{"compound": "MgPd6Zn5", "space_group": "Cmmm, No. 65", "method": "DFT (PBEsol)", "ΔHf [eV/atom]": -0.6}
{"compound": "CsRbHOCl", "space_group": "Cm", "system": "(010) surface, 10.8 Å film", "method": "r2SCAN+D4", "electron affinity χ [eV]": 1.4}
{"compound": "Mo2NbV", "space_group": "Fm-3m, No. 225", "system": "neutral vacant niobium site (Va_Nb), 32 atoms per supercell", "method": "DFT (r2SCAN)", "near-Fermi-level density of states (DOS, window half-width ≈ 0.4 eV) [states/eV per atom]": 0.787}
{"compound": "Er(0001) surface", "space_group": "P63/mmc, No. 194", "system": "8.6 Å thick film", "method": "DFT (PBEsol)", "surface energy γ [J m⁻²]": 0.9}
{"compound": "SSn(001) surface", "space_group": "P4/nmm, No. 129", "system": "17.2 Å thick film", "method": "HISS+SOC", "theoretical direct gap Eg,dir [eV]": 1.382, "experimental value": "bulk SSn (orthorhombic layered, Pnma): smallest direct gap = 1.33 eV (single crystal, 300 K, spectroscopic ellipsometry)"}
{"compound": "BaCrO4(100) surface", "space_group": "I41/amd, No. 141", "system": "3.9 Å thick film", "method": "hybrid DFT (HSE06)", "ionization potential [eV]": 7.8}
{"compound": "NbSnTi2", "space_group": "Fm-3m, No. 225", "system": "arsenic-for-tin substitution (AsSn), 1 out of 8", "method": "hybrid DFT (HSE06)", "near-Fermi-level density of states (DOS, window half-width ≈ 0.4 eV) [states/eV per atom]": 0.543}
{"compound": "HfTiWGe6", "space_group": "P2", "system": "neutral Ge vacancy (next to 5 Ge, 1 Hf, 1 Ti and 3 W), 36-atom cell", "method": "DFT (r2SCAN)", "near-Fermi-level density of states (DOS, window half-width ≈ 0.4 eV) [states/eV per atom]": 0.354}
{"compound": "AsCsCu", "space_group": "C2/m, No. 12", "method": "DFT (r2SCAN)", "cell parameter a [Å]": 14.09, "b-axis lattice constant [Å]": 4.168, "c-axis lattice parameter [Å]": 6.750, "mass density [g/cm^3]": 4.780, "mean nearest-neighbour (NN) spacing [Å]": 2.727, "conventional-cell β [deg]": 107.9}
{"compound": "As4AuCa2Pd3", "space_group": "P-4m2, No. 115", "system": "neutral vacant arsenic site (VAs) (site 3 of 3), 40 atoms per supercell", "method": "r2SCAN+SOC", "near-Fermi-level density of states (DOS, window half-width ≈ 0.4 eV) [states/eV per atom]": 0.411}
{"compound": "InOSc3", "space_group": "R-3m, No. 166", "system": "nitrogen-for-oxygen substitution (NO), 1 out of 7", "method": "optPBE-vdW", "remark": "doubtful: it includes the strain energy of another functional's geometry", "energy of substitution [eV]": 1.8}
{"compound": "As2Ga3Sb", "space_group": "P31m, No. 157", "system": "tellurium-for-arsenic substitution (TeAs) (site 2 of 2), 1 out of 12", "method": "hybrid DFT (HSE06)", "theoretical width of the largest electronic gap close to EF [eV]": 0.319, "theoretical energy gap between occupied and unoccupied states [eV]": 0.000}
{"compound": "AsF2OSbSr2Ti2", "space_group": "I4mm, No. 107", "method": "SevenNet-0 (machine-learned potential)", "V/N [Å^3/atom]": 19}
{"compound": "wurtz-stannite Cu2HgS4Si", "system": "chromium-for-silicon substitution (CrSi), 1 out of 4", "method": "PBEsol+DMFT", "largest local d moment surviving at long times in the paramagnet [Bohr magnetons]": 2.397, "maximum instantaneous local moment of a d shell [Bohr magnetons]": 2.817}
{"compound": "AgRh2Sn2(100) surface", "space_group": "P4/mbm, No. 127", "system": "11.3 Å thick film", "method": "AM05", "vacuum work function [eV]": 4.3}
{"compound": "AsCo2LaN(100) surface", "space_group": "Cmcm, No. 63", "system": "3.7 Å thick film", "method": "r2SCAN+rVV10", "near-Fermi-level density of states (DOS, window half-width ≈ 0.2 eV) [states/eV per atom]": 0.581, "spin polarization near EF [%]": 3.04, "largest atomic spin magnetic moment [Bohr magnetons]": 1.007}